As measured, unstrained TiSi2 (Fddd) has a volume of 14.14 Å³/atom (diffraction). C54 TiSi2 (Fddd) (+2.4% uniaxial strain along [100]) was studied in HSEsol, where its volume equals 13.9 Å³ per atom. AuLiZr₂ (P4/mmm, tetragonal) was studied in MS-PBEl, where its formation energy equals -0.25 eV per atom. Within SevenNet-0 (machine-learned potential), CuInPd₂ (I4/mmm, tetragonal) is found to have a volume of 15.7 Å³ per atom. Within PET-MAD-S 1.6+D3(BJ) (machine-learned potential), BaCa2Sb2 (P-3m1) is found to have a formation energy of -1.30 eV per atom. CaPt₂SrZn (Imm2, orthorhombic) was studied in HSE06, where its lowest optical phonon at the zone centre (negative if imaginary) equals 84.35 cm⁻¹. Within MS-B86bl, Na₆OPo₂ (P3̄m1, trigonal) is found to have a volume of 25.8 Å³ per atom. Within HSE06, SrAg2Al3 (P6/mmm) (on the lattice of SrPd2Al3) (remark: without LO-TO splitting) is found to have a highest zone-center phonon frequency of 355 cm⁻¹. Within HSE06, CdMgO₂ (R3̄m, rhombohedral) is found to have a calculated smallest direct gap of 3.386 eV. Within LDA, cubic MgO₂ (biaxial ε∥ = -1%, (001) plane) is found to have a volume of 9.0 Å³ per atom. Within r2SCAN, Mg₂Ni₃Sc (P4/mmm, tetragonal) is found to have a volume of 14.4 Å³ per atom. NaAcTe2 (R-3m) was studied in PBEsol, where its static dielectric constant equals 14.7. BaS₃Sn (R3̄c, rhombohedral) was studied in PBEsol (remark: doubtful), where its hole mass (harmonic mean over directions) equals 0.584 m_e.